MACE-MPA-0 (machine-learned potential) run on VW4GeSi9 [I4mm] finished: volume = 13.6 Å³/atom
GGA-PBEsol run on FeCoPtNi [Pmmm], -1.5% uniaxial strain along [010] finished: volume = 11.9 Å³/atom
r2SCAN+rVV10 run on 2H graphite (carbon), +2% biaxial strain in the (0001) plane finished: volume = 9.1 Å³/atom; vs measured: unstrained C (P63/mmc): volume 8.82 Å³/atom (diffraction)
GGA-PBE run on Mg₂CdZnO₄ [P3m1], at 6 GPa finished: volume = 13.0 Å³/atom
GGA-PBE run on MgCdTe2 [P3m1] finished: volume = 35.1 Å³/atom
PET-OMat-S (machine-learned potential) run on CsW2O6 [Fd-3m], -1% biaxial strain in the (001) plane finished: volume = 15.9 Å³/atom
PET-OMat-S (machine-learned potential) run on KNaLi₂Se₂ [P4mm], +2% biaxial strain in the (001) plane finished: volume = 23.3 Å³/atom
LAK run on yttrium scandate [P6₃/mmc], +1.5% biaxial strain in the (0001) plane finished: volume = 14.1 Å³/atom